DFT results

Formula & Symmetry & Case & Functional & Remark & Result & experiment \\
\hline
InMnVF6 & P312 & neutral vacancy on the F sublattice (v_F), periodic cell with 27 atoms & PBE0 & - & theoretical gap between filled and empty levels 0.891 eV; net spin moment of the cell 22 μB; largest spin moment on one atom 4.440 μB & - \\
IrAl3 & P63/mmc & Pt substituting for Ir, 25% Pt & r2SCAN & - & lattice constant a 4.286 Å; lattice constant c 7.716 Å; mean distance from the doped site to its 11 nearest neighbours 2.688 Å; change in volume per atom 0.340 % & - \\
Ba2V3O9 & P21 & Y substitutional on vanadium (Y_V) (site 1 of 3), substituted fraction x = 1/6 & LDA & - & net spin moment of the cell 0.001 μB; largest spin moment on one atom 0.000 μB & - \\
pyrochlore calcium pyroantimonate & - & neutral vacancy on the O sublattice (V_O) (next to 2 Sb), periodic cell with 44 atoms & LDA & - & theoretical widest gap near the Fermi level 0.405 eV; theoretical gap between filled and empty levels 0.405 eV & Ca2Sb2O7 (Imma): optical gap 4.5 eV (from a Tauc plot, at an unstated temperature, by diffuse reflectance, on a powder) \\
Pd2AgSn2 & P-3m1 & - & PET-OMat-S (machine-learned potential) & - & energy of formation -0.38 eV/atom & - \\
Y8Ge3TeSe4 & R-3m & Br substitutional on Se (Br_Se) (site 1 of 2), substituted fraction x = 1/8 & r2SCAN+SOC & - & density of states within about 0.4 eV of the Fermi level 0.280 states/eV per atom & - \\
LaCuAlSi2 & I-4m2 & neutral vacancy on the Al sublattice (V_Al), relative to the pure elements, supercell of 25 atoms & LDA & doubtful: it includes the strain energy of another functional's geometry & defect formation energy 0.80 eV & - \\
FeCo3Pd3 & Imm2 & (100) surface, 5.3 Å film & PET-OMat-S (machine-learned potential) & - & surface energy 1.87 J/m2 & - \\
Li2PdBr6 & P-31m & free-standing 2D crystal, 2L & HSE06+D3 & - & cleavage energy 0.14 J/m2 & - \\
IrRhNiAl3 & P3m1 & Zn substitutional on Al (Zn_Al) (next to 3 Ir, 2 Ni and 3 Rh), substituted fraction x = 1/18 & HSE06 & doubtful & substitution energy 1.03 eV & - \\
MnIr4 & I4/m & - & PBEsol+DMFT & not the ground state & largest lasting moment of a d shell in the paramagnet 2.838 μB; largest instantaneous moment of a d shell 3.218 μB & - \\
Re2SSe3 & P-1 & sheet, 3 layers & HISS & - & theoretical smallest direct gap 2.026 eV & - \\
RbMnSe2 & I-4m2 & (100) slab, 3.9-Å-thick slab & HSE06 & - & net moment 1.00 μB/atom & - \\
TaVO5 & Pnma & - & r2SCAN & - & theoretical widest gap near the Fermi level 2.560 eV; theoretical gap between filled and empty levels 2.560 eV & - \\
Hf2CS & R3m & N substituting for S, 25% N & HSEsol & - & density of states within about 0.4 eV of the Fermi level 0.180 states/eV per atom & - \\
1T-niobium ditelluride & - & Ti substitutional on Nb (Ti_Nb), substituted fraction x = 1/9 & rVV10 & - & density of states within about 0.4 eV of the Fermi level 0.649 states/eV per atom & - \\